Simulation summary

V5WFe4 [P4/mmm] | PET-OMat-S (machine-learned potential) | GH: 68.99 GPa | Young's modulus E in the Hill approximation: 185.7 GPa | C11: 280.6 GPa | C12: 172.6 GPa | C13: 149.0 GPa | C33: 306.9 GPa
D022 Al3Zr | MS-B86bl | mean atomic volume: 17.7 Å3/atom
MnRe2O8 [P-3m1], +1.5% biaxial strain in the (0001) plane, other dimensions held | DFT-PBEsol (remark: not the ground state) | maximum local spin moment: 4.686 Bohr magnetons
C10Cl8 [#14] | PBEsol+D3(BJ) | mean atomic volume: 16.2 Å3/atom; vs measured: volume 17.53 Å³/atom (100 K, diffraction)
RuNi2Al3 [P-3m1], +1.5% biaxial strain in the (11-20) plane, other dimensions held | MACE-MPA-0 (machine-learned potential) | E_strain: 6.990 meV atom⁻¹ | mean in-plane stress σ∥ (positive = tensile): 5.653 GPa
Fe4GaIr2Ru2Ti4Zn3 [#42] | GAM (remark: doubtful) | magnetic moment per atom: 0.40 μB/atom
Cs3Se4Ta [#121], 1.5 GPa | DFT-r2SCAN | electron effective mass: 0.87 m₀
Ir2Sc4Zn [#166] | PET-OMAD-S (machine-learned potential) | mean atomic volume: 18.5 Å3/atom
C8H5ClN4 [P-1], at 3 GPa | HSE06+D3(BJ) | computed direct band gap: 3.637 eV
GaMgPd [#107] | MS0 | computed band gap Eg: 0.00 eV
Cd7S2Se2Te3 [#160] | Stillinger-Weber (force field) | bulk modulus: 49 GPa
HgMnTe2 [#156] | DFT (LDA) (remark: not the ground state) | formation energy: 0.12 eV per atom